Crystal; Symmetry; Theory; Result; expt.
ZrW2O8; P-1; r2SCAN+rVV10; volume 13 Å³/atom; ZrW2O8 (P213): volume 17.44 Å³/atom (diffraction)
Zr3Fe5Al; P63/mcm; r2SCAN meta-GGA; "shear modulus 83 GPa; Young's modulus 206 GPa"; -
1T-Sc2CCl2; -; r2SCAN meta-GGA; calculated band gap 1.1 eV; -
V7(BO3)8; R-3; r2SCAN+U; "density 3.82 g/cm³; energy above competing phases 45 meV/atom"; -